Calculated properties

crystal & symmetry & case & measured & functional & remark & result \\
\hline
InAs & P63/mmc & - & InAs (F-43m): bulk modulus = 58.4 GPa & PBE & - & bulk modulus B_0 59 GPa \\
Co2Pd & I4/mcm & - & - & vdW-DF-C09 & - & total magnetic moment per atom 1.33 μB/atom \\
rhombohedral BiAlO3 & - & ε_biax = -2.25% in the (0001) plane & - & r2SCAN & - & mean atomic volume 10.7 Å3/atom \\
bcc Rb & - & uniaxial strain ε = +1% along [001] & unstrained Rb (Im-3m): volume = 87.10 Å³/atom (5 K, diffraction) & PET-OMAD-S (machine-learned potential) & - & mean atomic volume 84.5 Å3/atom \\
La6CdInC2 & P4/mmm & - & - & PBEsol & - & mean atomic volume 27.5 Å3/atom \\
ScSbI6 & R3 & - & - & PBE+D3(BJ) & - & calculated E_gap 2.10 eV \\
ordered Sn0.25Si0.75 & P-4m2 & - & - & SevenNet-0 (machine-learned potential) & - & frequency of the lowest Γ-point optical mode (negative values denote imaginary frequencies) 125.2 cm-1 \\
TiNiSi2 & P4/mmm & - & - & WC & - & mean atomic volume 12.5 Å3/atom \\
CrNi2B3 & Amm2 & - & - & PBE & - & near-Fermi-level density of states (DOS, window half-width ≈ 0.4 eV) 0.531 states/eV per atom \\
InGa5N6 & Cm & ε_biax = +2% in the (001) plane & - & GFN1-xTB (tight binding) & - & strain energy 5.307 meV atom⁻¹; mean in-plane stress (negative in compression) 3.059 GPa \\
PbZnSnSe4 & I-4 & uniaxial strain ε = -2% along [001] & - & r2SCAN & - & lattice parameter along the a axis 5.711 Å; c-axis lattice parameter 13.38 Å; D_calc 5.380 g cm⁻³; mean NN distance 2.566 Å; shortest center-to-vertex distance in the Zn coordination polyhedron 2.492 Å; distance from Zn to its farthest first-shell neighbor 2.492 Å \\
Zn2ScAl3O8 & Cm & - & - & PBEsol & - & calculated lowest direct band-gap energy E_dir 2.497 eV \\
Zr2FeCo3 & R-3m & - & - & PBE & - & mean atomic volume 13.9 Å3/atom \\
Ba3PtCrO6 & C2/c & - & - & r2SCAN & - & total magnetic moment per atom 0.00 μB/atom \\
ordered Ga0.8Al0.2P & Cm & - & - & HSE06@PBE & - & calculated E_gap 2.30 eV \\
Ge6SeTe5 & Cm & +2% (001) biaxial strain, out-of-plane dimension fixed & - & LDA & - & electron effective mass 0.25 m_e \\
LaScGe & I4/mmm & - & - & PBE & - & near-Fermi-level density of states (DOS, window half-width ≈ 0.2 eV) 1.342 states/eV per atom \\
MgO2 & R-3m & - & MgO2 (Pa-3): optical gap = 4.41 eV (nanostructure, UV-Vis absorption) & PBE & - & calculated lowest direct band-gap energy E_dir 2.323 eV \\
ordered Y5Ge1.5Si1.5 & P-62m & uniaxial strain ε = -2.25% along [0001] & - & r2SCAN & doubtful: the average over energy may be far from the value at the Fermi level itself, and can even change the other way & near-Fermi-level density of states (DOS, window half-width ≈ 0.4 eV) 0.546 states/eV per atom \\
VWS3Se & P3m1 & - & - & optB88-vdW & doubtful: it includes the strain energy of another functional's geometry & heat of formation -0.94 eV per atom \\
In3GaTeSe3 & Cm & - & - & HSE06@PBE & - & calculated E_gap 0.88 eV \\
beta-brass (CuZn) & Pm-3m & - & - & PBEsol & without LO-TO splitting & highest phonon wavenumber at q = 0 (without LO–TO splitting) 210 cm-1 \\
FeZnSSe & Cm & +2.4% (001) biaxial strain, out-of-plane dimension fixed & - & PBE & - & total magnetic moment per atom 0.00 μB/atom \\
GeO2 & Pccn & - & GeO2 (P3121): formation enthalpy = -1.9 eV/atom (298 K, thermochemical tables) & TPSS & doubtful: it includes the strain energy of another functional's geometry & heat of formation -1.47 eV per atom \\
rutile SnO2 & P42/mnm & - & C33 = 449.6 GPa (single crystal), C44 = 103.1 GPa (cassiterite (rutile structure), 298 K), Poisson's ratio = 0.294 (rutile, 298 K, Hill average from single-crystal constants, ultrasonic pulse), longitudinal speed of sound = 7.046 km/s (single crystal, Voigt-Reuss-Hill average of ultrasonic elastic constants), transverse speed of sound = 3.818 km/s (rutile, 298 K, Hill average from single-crystal constants, ultrasonic pulse), Debye temperature = 555 K (single crystal, from elastic constants, from ultrasonic elastic constants) & PBE & - & C33 374.2 GPa; C44 84.38 GPa; VRH Poisson's ratio 0.289; aggregate compressional wave velocity V_P 6.545 km s⁻¹; transverse sound velocity v_t of the polycrystalline aggregate 3.565 km s⁻¹; Debye temperature (elastic) 508.6 K \\
CoAg2Al & P3m1 & - & - & TPSS & doubtful & total magnetic moment per atom 0.30 μB/atom \\
HfGe2Si3N8 & C2 & - & - & rSCAN & doubtful: it includes the strain energy of another functional's geometry & heat of formation -0.80 eV per atom \\
PbSn4S5 & I4/mmm & - & PbSn4S5 (montesite): density = 5.66 g/cm³ (natural, massive; species status uncertain) & PBEsol & - & lattice parameter along the a axis 4.084 Å; c-axis lattice parameter 28.89 Å; D_calc 5.807 g cm⁻³; mean NN distance 2.843 Å \\
Heusler MgNi2In & Fm-3m & ε_biax = -1.5% in the (001) plane & - & PBEsol & doubtful: it includes the strain energy of another functional's geometry & strain energy -1.440 meV atom⁻¹ \\
ZrNbCN & P4mm & - & - & PBE & - & lattice parameter along the a axis 3.220 Å; c-axis lattice parameter 18.18 Å; D_calc 7.407 g cm⁻³; mean NN distance 2.248 Å; shortest center-to-vertex distance in the N coordination polyhedron 2.233 Å; distance from N to its farthest first-shell neighbor 2.333 Å \\
cubic HfO2 & Fm-3m & - & - & PBE & doubtful: it includes the strain energy of another functional's geometry & total energy with respect to the Pca21 structure 55.62 meV atom⁻¹ \\
ScInAl2N4 & Pm & - & - & r2SCAN+rVV10 & - & calculated lowest direct band-gap energy E_dir 2.648 eV \\